First-principles data

Within r2SCAN+rVV10, Ac4Cd5In3 [#156] is found to have a V/N of 30.1 Å3/atom.
Experiment gives Bi12SiO20 (I23) a volume of 15.63 Å³/atom (diffraction). sillenite Bi12SiO20 was studied in HSE, where its V/N equals 15.9 Å3/atom.
In the lab, SiO2 (P3221) shows a volume of 12.58 Å³/atom (298 K, diffraction). Within r²SCAN, SiO2 [R32] is found to have a V/N of 15.9 Å3/atom.
Within r²SCAN, Ge3O3N2 [#55] is found to have a V/N of 11.4 Å3/atom.